At the DFT-r2SCAN level, HgSr2B2O6 (R-3m) ((0001) in-plane biaxial strain of -2%) shows a strain normal to the (0001) plane of 1.802 %.
According to PET-OMat-S (machine-learned potential), cubic CsPbBr3 (Pm-3m) (-2% biaxial strain in the (111) plane) has a volume of 42.7 Å³/atom. As measured, unstrained CsPbBr3 (Pm-3m) has a volume of 40.45 Å³/atom (diffraction).
At the PET-OMAD-S (machine-learned potential) level, NbScSe3 (R-3) shows a volume of 21.6 Å³/atom.
At the DFT-PBE level, AgInTe2 (P4/mmm) shows a volume of 27.9 Å³/atom. Experiment gives AgInTe2 (I-42d) a volume of 33.02 Å³/atom (diffraction).
According to MACE-MPA-0 (machine-learned potential), PbTiO2Te (P4/mmm) has a shear modulus (Hill average) of 30.77 GPa, a Young's modulus (Hill average) of 80.38 GPa, an elastic constant C11 of 177.6 GPa, an elastic constant C12 of 118.0 GPa, an elastic constant C13 of 6.33 GPa and an elastic constant C33 of 91.99 GPa.
At the DFT-PBE level, Ni3Mg2P (R-3m) (+0.5% uniaxial deformation along [0001]) shows a density of states within about 0.2 eV of the Fermi level of 0.526 states/eV per atom, an energy relative to the unstrained cell of 0.212 meV/atom and a uniaxial stress, positive in tension of 1.144 GPa.
At the DFT-PBE level, AlAgO2 (R3m) (at 3 GPa) shows a hole mass (harmonic mean over directions) of 1.328 m_e.
According to DFT-PBE, Cu2O (Pn-3m) (+3% uniaxial strain along [111]) has a theoretical smallest direct gap of 0.513 eV. Experiment gives unstrained Cu2O (Pn-3m) a band gap of 2.2 eV (0 K).
At the DFT-r2SCAN level, cubic GeTe (Fm-3m) (remark: doubtful: it includes the strain energy of another functional's geometry) shows a formation energy of 0.02 eV/atom. In the lab, GeTe (R3m) shows a formation enthalpy of -32.64 kJ/mol, or -0.16912 eV/atom (298 K).
At the DFT (LDA) level, ordered MnSe0.25Te0.75 (Pmm2) (shear strain of +5.4% between the [100] and [001] directions) shows a largest spin moment on one atom of 3.379 μB.
According to r2SCAN+D3(BJ), Ga2Na2Se3Te (P3m1) has a density of 4.059 g/cm³, a mean distance to the nearest neighbour of 2.656 Å, a lattice constant a of 3.882 Å, a lattice constant c of 34.47 Å and a mean distance from the Na site to its 4 nearest neighbours of 2.926 Å.
According to DFT-PBE, MgTi2S4 (Fd-3m) (at 9 GPa) has a theoretical band gap of 0.00 eV.
According to DFT-PBEsol, ordered InP0.75As0.25 (R3m) (shear strain of +1.12% between the [1-100] and [0001] directions) has a theoretical smallest direct gap of 0.197 eV.
According to r2SCAN+rVV10, ZrSiO4 (P21212) (constrained to the GeSiO4 lattice) has a hole mass (harmonic mean over directions) of 1.172 m_e.
At the DFT-PBEsol level, TiNbSr2O6 (P4/mmm) shows an elastic constant C33 of 361.4 GPa and an elastic constant C44 of 86.62 GPa.
According to DFT-PBE, TiSi3O8 (Cmmm) (remark: doubtful: it includes the strain energy of another functional's geometry) has a formation energy of -2.58 eV/atom.
At the DFT-PBE level, AlAu2Mn3 (Fd-3m) shows a largest spin moment on one atom of 3.820 μB.
According to rev-vdW-DF2, In2B3As5 (Fmm2) (at 0.5 GPa) has a density of states within about 0.2 eV of the Fermi level of 0.373 states/eV per atom.
According to DFT-PBEsol, NbTa2HfC4 (I4/mmm) ((110) in-plane biaxial strain of +2.25%) has a strain normal to the (110) plane of -1.197 %.
According to EAM (force field), ReW3 (Immm) ([001] axis strained by +4.5%, remaining dimensions unchanged) has an energy relative to the unstrained cell of 50.00 meV/atom and a uniaxial stress, positive in tension of 23.81 GPa.
At the DFT-r2SCAN level, ScAl2N3 (P63mc) (+3.38% shear strain between [1-100] and [11-20]) shows an energy relative to the unstrained cell of 4.081 meV/atom and a shear stress of 3.309 GPa.
According to DFT-r2SCAN, Co2InVO6 (Cmcm) has a largest spin moment on one atom of 2.670 μB.
According to DFT-PBE, Sn4S5Se3 (Cm) has a formation energy of -0.31 eV/atom.
At the PW91 level, wurtzite ZnSe (P63mc) shows a volume of 23.4 Å³/atom. Experimentally, ZnSe (P63mc) has a volume of 22.39 Å³/atom (diffraction).